DFT results

Nb2PSe2 (space group P63/mmc) / DFT-r2SCAN / K_0 50 GPa
tetragonal CaNiAs (space group I4_1md) / r²SCAN+rVV10 / K_0 89 GPa
tetragonal Y5Rh2Pd13 (space group P4/mmm) / DFT-r2SCAN / K_0 140 GPa
trigonal dysprosium oxide (space group P3m1) / DFT-r2SCAN / K_0 151 GPa; vs expt.: Dy2O3 (Mn2O3 type, Ia-3): bulk modulus = 149.51 GPa (polycrystal, 298 K, isothermal, resonance)
cubic Cs4Na2La2H3F9 (space group Pm-3m) / DFT-r2SCAN / K_0 29 GPa
Fe2GaB (space group P-6m2) / DFT-r2SCAN / K_0 151 GPa
rhombohedral KSr4P2I3 (space group R-3m) / DFT-r2SCAN / K_0 27 GPa
orthorhombic Zn3AsTe2 (space group Pbca) / r²SCAN+rVV10 / K_0 51 GPa
monoclinic Bi4Fe8O19 (space group P2/m) / r²SCAN+U / K_0 96 GPa
cubic spinel LiRh2O4 / DFT-r2SCAN / K_0 126 GPa
orthorhombic TcSb2 (space group Pnnm) / DFT-r2SCAN / K_0 113 GPa
PaV2Si2C (space group P4/mmm) / DFT-r2SCAN / K_0 197 GPa
Sc7Ta2N11 (space group P4/mmm) / r²SCAN+rVV10 / K_0 227 GPa
trigonal ZnInS2 (space group P-3m1) / r²SCAN+rVV10 / K_0 65 GPa
tetragonal KRhTe (space group P4/nmm) / r²SCAN+rVV10 / K_0 26 GPa
Ir8O (space group R-3m) / DFT-r2SCAN / K_0 286 GPa
hexagonal Ti2Fe3Si (space group P6_3/mmc) / DFT-r2SCAN / K_0 162 GPa
hexagonal CsTa13Nb8Si14N42 (space group P-6) / DFT-r2SCAN / K_0 91 GPa
orthorhombic sulfuryl fluoride (space group Fmm2) / r²SCAN+rVV10 / K_0 11 GPa
tetragonal Li8MgNi (space group P4/nmm) / DFT-r2SCAN / K_0 18 GPa
monoclinic uranyl divanadate (space group P2_1/c) / DFT-r2SCAN / K_0 41 GPa
rhombohedral BaSiN2 (space group R3) / DFT-r2SCAN / K_0 106 GPa
anilite Cu7S4 / r²SCAN+rVV10 / K_0 94 GPa
triclinic Ga7AlO12 (space group P-1) / DFT-r2SCAN / K_0 185 GPa
tetragonal ThMnAsN (space group P4/nmm) / DFT-r2SCAN / K_0 81 GPa
CaLaPt4 (space group F-43m) / DFT-r2SCAN / K_0 152 GPa
Ca2HfSiO6 (space group P21/c) / DFT-r2SCAN / K_0 204 GPa
FeSb3 (space group Im-3) / DFT-r2SCAN / K_0 72 GPa; vs expt.: bulk modulus = 86 GPa (skutterudite (CoAs3 type), powder, high-pressure XRD)
orthorhombic CoPt2Sn3Te3 (space group Pca2_1) / DFT-r2SCAN / K_0 99 GPa
Hf2ZrOs3Ir3Al3 (space group P3m1) / DFT-r2SCAN / K_0 240 GPa
LaNi2Pt3 (space group P6/mmm) / DFT-r2SCAN / K_0 171 GPa
LiTaN2 (space group R-3m) / DFT-r2SCAN / K_0 151 GPa